Al$_{2}$Cu (space group P$\bar{3}$m1), biaxially strained by +1.2% in the (0001) plane | DFT-PBE | atomic volume 15 Å³/atom; vs measured: unstrained Al2Cu (I4/mcm): volume 14.96 Å³/atom (diffraction)
ordered Ga$_{0.5}$Al$_{0.5}$N (space group P3m1), +1% [11$\bar{2}$0] uniaxial strain | DFT-PBEsol | atomic volume 11 Å³/atom
L10 CoNi (space group P4/mmm) | PET-OMat-S (machine-learned potential) | atomic volume 11 Å³/atom
CaSrHfSnO$_{6}$ (space group Pmmm) | r2SCAN+rVV10 | atomic volume 13 Å³/atom